Computed values

According to HSE06 hybrid DFT, orthorhombic MgLi$_2$I$_4$ (space group Cmmm) has a theoretical largest gap near E$_F$ of 4.414 eV and a theoretical occupied-unoccupied gap of 4.414 eV.

According to DD-r²SCANH, Y substituting for Gd (site 2 of 2) in hexagonal InGdO$_3$ (1-in-6 replacement) has a theoretical largest gap near E$_F$ of 4.118 eV, a theoretical occupied-unoccupied gap of 4.118 eV, a total magnetic moment per cell of 35 μB and a largest atomic spin magnetic moment of 6.802 μB.

At the HISS level, a neutral Y-on-Sc antisite (site 1 of 4) in YSc4AlN6 (space group Pm) (24-atom cell) shows a theoretical largest gap near E$_F$ of 1.795 eV and a theoretical occupied-unoccupied gap of 1.795 eV.

At the HLE16 level, monoclinic ZnPb$_5$S$_5$Te (space group Cm) shows a theoretical largest gap near E$_F$ of 1.924 eV and a theoretical occupied-unoccupied gap of 1.924 eV.

According to r2SCAN meta-GGA, a neutral Hf antisite on the Mg site in cubic SnHfMg$_4$O$_8$ (space group F$\bar{4}$3m) (simulation box of 28 atoms) has a theoretical largest gap near E$_F$ of 2.403 eV and a theoretical occupied-unoccupied gap of 0.435 eV.

According to HSE06 hybrid DFT, Au substituting for Ag in rhombohedral Ag$_3$AsO$_4$ (space group R3c) (1-in-12 replacement) has a theoretical largest gap near E$_F$ of 1.499 eV and a theoretical occupied-unoccupied gap of 1.499 eV. When undoped Ag3AsO4 (P-43n) is measured, the band gap is 1.55 eV (powder, diffuse reflectance).

At the HSE06 hybrid DFT level, Te substituting for S in Ba4SSe3 (space group Pmmm) (1 in 4) shows a theoretical largest gap near E$_F$ of 2.775 eV and a theoretical occupied-unoccupied gap of 2.775 eV.

At the DFT (PBEsol) level, V substituting for W in CaWO4 (space group I41/amd) (1 in 6) shows a theoretical largest gap near E$_F$ of 3.809 eV and a theoretical occupied-unoccupied gap of 0.130 eV.

According to HSE06 hybrid DFT, the neutral K vacancy in cubic CoBaKH$_6$ (space group F$\bar{4}$3m) (simulation box of 36 atoms) (remark: doubtful: the run may have ended in a false, metastable or unconverged electronic or spin state) has a theoretical largest gap near E$_F$ of 2.255 eV, a theoretical occupied-unoccupied gap of 2.255 eV and a largest atomic spin magnetic moment of 0.291 μB.

According to HSE06 hybrid DFT, neutral H in an interstitial position in vacancy-ordered double perovskite Cs$_2$TeI$_6$ (simulation box of 36 atoms) has a theoretical largest gap near E$_F$ of 1.044 eV and a theoretical occupied-unoccupied gap of 0.000 eV. When undoped Cs2TeI6 (Fm-3m) is measured, the band gap is 1.5 eV (powder, 300 K, UV-vis absorption).

According to HSE06 hybrid DFT, orthorhombic PbO (space group P2$_1$2$_1$2$_1$) has a theoretical largest gap near E$_F$ of 2.918 eV and a theoretical occupied-unoccupied gap of 2.918 eV. In the lab, PbO (litharge (α, tetragonal), P4/nmm) shows a band gap of 1.9 eV.

According to vdW-DF3-opt2, SrCaHf2O6 (space group Imm2) has a theoretical largest gap near E$_F$ of 4.181 eV and a theoretical occupied-unoccupied gap of 4.181 eV.